Computed values

r²SCAN predicts that H1 Ho1 S1 (P-6m2) has a magnetic moment per atom of 1.3 μ_B/atom.
PBEsol predicts that W3Pd2 intermetallic (I4/mmm) (+3% (110) biaxial strain) has a V/N of 15 A^3/atom.
PBEsol+D3(BJ) gives As1 Bi2 N1 Zn6 (Fm-3m) a calculated bandgap of 0.0 eV.
PET-OMAD-S (machine-learned potential) gives KLiTlBi (R3m) a G_VRH of 9.12 GPa, a Hill Young's modulus EH of 23.42 GPa, an elastic stiffness c11 of 36.78 GPa, an elastic stiffness c12 of 14.72 GPa, an elastic stiffness c13 of 10.83 GPa and an elastic stiffness c33 of 22.57 GPa.
MACE-MPA-0 (machine-learned potential) predicts that TiCo3Al2 (P4/mmm) has a V/N of 12 A^3/atom.
LAK predicts that AgCd2AlSe4 (silver cadmium aluminum selenide) (Cm) has a calculated bandgap of 1.0 eV.
r²SCAN gives Al3 Cu1 Ni1 Pd1 Zr3 (P-6) a V/N of 17 A^3/atom.
WC gives LaAlO3 (Pm-3m) (on the lattice of LaTiO3) a calculated bandgap of 3.2 eV. Experimentally, unstrained LaAlO3 (R-3c) has a band gap of 5.6 eV (single crystal, optical measurement).
PET-OMat-S (machine-learned potential) predicts that As3 In5 P2 (I-4m2) (remark: without LO-TO splitting) has a highest phonon wavenumber at q = 0 (without LO–TO splitting) of 296 cm-1.
rev-vdW-DF2 predicts that HfTi2PtSe8 (P2/m) has a calculated bandgap of 0.0 eV.
PET-MAD-S 1.6 (machine-learned potential) predicts that TaNbWRu3 intermetallic (P4mm) has a lowest optical-branch frequency at the BZ center (negative for an imaginary mode) of 45.42 cm-1.
r²SCAN predicts that LiNi4Sb2 (lithium nickel antimonide) (R-3m) has a formation energy from the elements of -0.2 eV/atom.
WC gives Zr3AlC (zirconium aluminum carbide) (Pm-3m) (+1% (001) biaxial strain) a density of states within about 0.2 eV of the Fermi energy of 0.478 states/eV per atom.
r2SCAN+rVV10 gives Fe2PtAl3 intermetallic (P4/mmm) (+2% [100] uniaxial strain) a magnetic moment per atom of 0.1 μ_B/atom.
WC predicts that LiBa4Bi3O12 (lithium barium bismuth oxide) (Im-3m) (remark: doubtful: it includes the strain energy of another functional's geometry) has a formation energy from the elements of -1.9 eV/atom.
BEEF-vdW gives KLuTe2 (potassium lutetium telluride) (R-3m) a V/N of 36 A^3/atom.
PBEsol gives GST124 (I-4m2) a formation energy from the elements of 0.0 eV/atom. In the lab, GeSb2Te4 (phase not stated) shows a formation enthalpy of -92 kJ/mol.
r2SCANh predicts that MgHgS2 (magnesium mercury sulfide) (Cm) has a calculated bandgap of 2.0 eV.
r2SCAN-L predicts that AlIn3Se4 (Cm) (P1 order with 0% unlike pairs) (remark: doubtful: it includes the strain energy of another functional's geometry) has a configurational energy (Cm ordering taken as zero) of 6.866 meV atom⁻¹.
HSE06 predicts that Cd6 S2 Se1 Te3 (P3m1) (-0.8% (10-10) biaxial strain) has a V/N of 31 A^3/atom.
r²SCAN predicts that ScAgSn2Se4 (scandium silver tin selenide) (P-1) (ordered P-1 structure) (remark: doubtful) has a directionally averaged hole effective mass (harmonic mean) of 0.339 m₀.
r²SCAN gives CoAuCuSn3 (P-3m1) a formation energy from the elements of 0.0 eV/atom.
mBEEF gives WFe2AuN (tungsten iron gold nitride) (P4/mmm) (remark: not the ground state) a formation energy from the elements of 0.0 eV/atom.
HSE06+D3(BJ) predicts that C14H22CuN4 (P-1) (external pressure of 0.5 GPa) (remark: doubtful: the cell isn't fully relaxed) has a magnetic moment per atom of 0.0 μ_B/atom.
r²SCAN predicts that Rb2Ag2HfS4 (rubidium silver hafnium sulfide) (C222) has an isotropic aggregate VS of 1.616 km/s and a Debye temperature ΘD from the average sound velocity of 177.7 K.
HSE06 gives Fe4 Ge3 Si3 (C222) (+0.75% [001] uniaxial strain) a calculated bandgap of 0.8 eV.
MACE-MPA-0+D3(BJ) (machine-learned potential) predicts that C5H12N2S (P2_1/c) (external pressure of 1 GPa) has a lowest optical-branch frequency at the BZ center (negative for an imaginary mode) of 31.39 cm-1.
HSE06 gives Pu2C3-type yttrium sesquicarbide (external pressure of 16 GPa) a calculated bandgap of 0.0 eV. In experiments on Y2C3 (I-43d) at ambient pressure, the band gap is 0 eV (a metal, no gap).
r2SCAN+rVV10 predicts that Hf1 S2 Se4 Zr2 (P3m1) has a directionally averaged hole effective mass (harmonic mean) of 0.288 m₀.
PET-MAD-S 1.6+D3(BJ) (machine-learned potential) predicts that YAuSnS3 (yttrium gold tin sulfide) (Cmcm) (+0.75% (001) biaxial strain) has an elastic strain energy of 0.784 meV atom⁻¹ and a mean in-plane stress (negative in compression) of 0.681 GPa.
OFR2 predicts that SrLaVO4 (strontium lanthanum vanadium oxide) (Cmcm) has a magnetic moment per atom of 0.3 μ_B/atom.
HSE06+D3 gives H5NCl2 (Imm2) (+5.4% shear strain between [010] and [001]) (remark: doubtful) a directionally averaged hole effective mass (harmonic mean) of 1.791 m₀.